C5H4N2O3Te2 in P-1 by r2SCAN+D3(BJ) -> cell volume per atom 13.7 Å³ per atom
SO3 in P21/c, +2% uniaxial strain along [001] by r2SCAN+D3(BJ) -> first-shell S bond distance (max.) 1.401 Å, average lateral strain -0.266 %
CuCo7Nb3Ti in R3m by AM05 (remark: doubtful: it includes the strain energy of another functional's geometry) -> formation energy per atom -0.20 eV/atom
La2MgSiSe6 in R-3 by PBEsol -> hole conductivity effective mass (directional harmonic mean) 0.445 m0
beta-Sn, uniaxial strain ε = +1.2% along [001] by PBEsol -> theoretical energy band gap 0.00 eV; vs experimental value: unstrained Sn (I41/amd): band gap = 0 eV (a metal, no gap)
ZnNiRhHf in I-4m2 by OFR2 -> formation energy per atom -0.61 eV/atom
MgAu4Ca5 in P4/mmm, uniaxial strain ε = -2.4% along [001] by r2SCAN -> cell volume per atom 24.8 Å³ per atom
Cd4Te3Se in P-43m by r2SCAN -> cell volume per atom 33.6 Å³ per atom
InMnY in C2/m by r2SCAN+rVV10 (remark: doubtful: it includes the strain energy of another functional's geometry) -> formation energy per atom -0.08 eV/atom
PbPd6Sb in P4/mmm by r2SCAN -> cell volume per atom 16.6 Å³ per atom
Ba3CaS4 in I4/mmm by HSE06 -> cell volume per atom 30.7 Å³ per atom
delafossite CoPtO2, uniaxial strain ε = -3% along [1-100] by MS-B86bl -> theoretical energy band gap 0.00 eV; vs experimental value: unstrained CoPtO2 (delafossite 3R, R-3m): band gap = 0 eV (metallic, no gap)